Calculated properties

Calculations on RhSi (No. 14) with optB86b-vdW yield a volume per atom of 13.3 Å^3/atom. As measured, RhSi (P21/c) has a volume of 13.04 Å³/atom (diffraction).